First-principles data

In experiments on unstrained MgTe (F-43m), the band gap is 3.5 eV (quoted in the Experimental column of Table 1).
Task: estimate the HSE result for zinc-blende magnesium telluride (-1.5% uniaxial deformation along [111]).
Answer: calculated band gap 3.2 eV

Q: What does r²SCAN give for IrCoLa (Imma, #74)?
A: The longest distance from Ir to its first shell of neighbours is 3.102 Å.

Q: What does HSE give for AlGa6P6As (R3m, #160) (2 GPa)?
A: The calculated band gap is 1.9 eV.

Q: What does GGA-PBEsol give for MnPdPt2Ni2 (P2/m)?
A: The mean distance from the Pd site to its 12 nearest neighbours is 2.656 Å.

Task: estimate the GGA-PBEsol result for RhRuHf4 (P4/mmm, #123).
Answer: volume 18 Å³ per atom

Task: estimate the LDA (VWN) result for Pt2TiS6 (P-31m, #162).
Answer: calculated smallest direct gap 0.688 eV

Task: estimate the PET-MAD-S 1.6+D3(BJ) (machine-learned potential) result for Na3TeF (Pm-3m, #221) (+1% (001) biaxial strain).
Answer: volume 20 Å³ per atom

Task: estimate the mBEEF result for TaP (I41md).
Answer: volume 15 Å³ per atom

Task: estimate the PET-OMat-S (machine-learned potential) result for Al4Ni3Rh (P4/mmm, #123).
Answer: elastic constant C44 115.0 GPa, Poisson's ratio (Hill average) 0.333, longitudinal speed of sound in a polycrystal 6.189 km/s, transverse speed of sound in a polycrystal 3.098 km/s and elastic Debye temperature 446.2 K

Q: What does PET-OMat-S (machine-learned potential) give for Sn2IrNiSr (P4/nmm, #129) (remark: without LO-TO splitting)?
A: The highest zone-center phonon is 196 cm⁻¹.

Task: estimate the r2SCAN-L result for CoTi2 (I4/mmm, #139) (+2.4% uniaxial deformation along [110]).
Answer: magnetic moment 0.2 μB per atom

Q: What does r²SCAN give for PtPd6 (C2/m, #12) (lattice fixed to that of Rh6Pt)?
A: The mean distance to the nearest neighbour is 2.694 Å and the mean distance from the Pd site to its 12 nearest neighbours is 2.701 Å.

Q: What does GGA-PBEsol give for LaYSi2O7 (C2/c) (C2 order with 33% unlike pairs)?
A: The electron effective mass is 0.55 electron masses.

Q: What does HSE give for Sn4HgSeTe4 (I4mm)?
A: The formation energy is -0.2 eV per atom.

Q: What does PBEsol+U give for Al4AuGdGe2 (R-3m, #166)?
A: The magnetic moment is 0.9 μB per atom.

Q: What does PET-MAD-S 1.6 (machine-learned potential) give for SnCd2Se3S (Cm, #8) (+2.4% uniaxial deformation along [001])?
A: The energy relative to the unstrained cell is 2.003 meV/atom and the uniaxial stress, positive in tension is 0.930 GPa.

Task: estimate the GGA-PBEsol result for Cs4MgCdPb2 (C2/m).
Answer: calculated smallest direct gap 0.227 eV

Q: What does rSCAN give for Ti4Pb3SrO12 (Amm2, #38)?
A: The calculated smallest direct gap is 2.157 eV.

Q: What does MACE-MPA-0 (machine-learned potential) give for KPrCdSe3 (Cmcm)?
A: The shear modulus (Hill average) is 11.41 GPa, the Young's modulus (Hill average) is 29.12 GPa, the Poisson's ratio (Hill average) is 0.276, the longitudinal speed of sound in a polycrystal is 2.815 km/s, the transverse speed of sound in a polycrystal is 1.567 km/s and the elastic Debye temperature is 164.5 K.

Q: What does optB86b-vdW give for Ni2Te (Cmcm, #63)?
A: The density of states within about 0.2 eV of the Fermi level is 1.229 states/eV per atom.

Q: What does vdW-DF2 give for TaTiHf2O8 (C2/m, #12)?
A: The calculated band gap is 0.2 eV.

Task: estimate the HSE result for CdPb3Te4 (Amm2, #38).
Answer: calculated band gap 0.7 eV

Q: What does PET-OMat-S (machine-learned potential) give for Si3GeSn2 (P3m1, #156) (-2% (0001) biaxial strain)?
A: The energy relative to the unstrained cell is 7.096 meV/atom and the mean in-plane stress, positive in tension is -2.152 GPa.

Q: What does rMS-RPBEl give for CaNi3Si2 (P6/mmm)?
A: The volume is 14 Å³ per atom.